First-principles data

orthorhombic ordered Hf₀.₅Ti₁.₅N (Amm2); r2SCAN meta-GGA; cell volume per atom 13.1 Å3/atom
hexagonal SiC (112̄0) (P6̄m2), 9.3 Å thick film; HSE03; calculated band gap E_g 1.15 eV [experiment: bulk SiC (4H polytype, P63mc): band gap = 3.26 eV]
orthorhombic In₂GaP₃ (100) (Imm2), 4.0 Å thick film; PW91; CBM depth below vacuum 3.53 eV
monoclinic Cu₂GeS₃ (010) (Cc), 11.2 Å thick film; HSEsol; calculated band gap E_g 1.53 eV [experiment: bulk Cu2GeS3 (Cc): band gap = 1.59 eV (exciton photoluminescence)]
monoclinic NbVO₅ (Cc), N incorporated on the O sublattice (site 3 of 5), doped with 10% nitrogen; PBE+U; total spin magnetic moment of the cell 1 μB; maximum atom-resolved spin moment 0.514 μB
HgZn5Te6 (Cm); r2SCAN meta-GGA; shortest nearest-neighbor distance 2.632 angstrom
B2AsSb (R3m), P substituting for As, 1 in 16; DFT (PBEsol); unit-cell parameter a 3.540 angstrom; lattice parameter c 17.38 angstrom; mean dopant–neighbour distance over the 4 closest atoms 2.032 angstrom; change in average atomic volume -0.463 %
Hf3S2Se2Te2 (C2/m); r2SCAN+D3(BJ); mean interlayer distance 6.454 angstrom
MoSSe, sheet; revPBE (remark: doubtful); ionization potential 5.87 eV
hexagonal RbPb₂AsBr₂ (112̄0) (P6̄m2), 4.3 Å thick film; r2SCAN meta-GGA; ionization potential 4.46 eV
orthorhombic PbGeSSe (100) (Pmn2₁), 8.1 Å thick film; DFT (PBEsol); ionization potential 4.65 eV
ε-InSe, nanosheet, number of layers: 1; DFT-LDA (remark: doubtful: it includes the strain energy of another functional's geometry); ΔH_f -0.43 eV per atom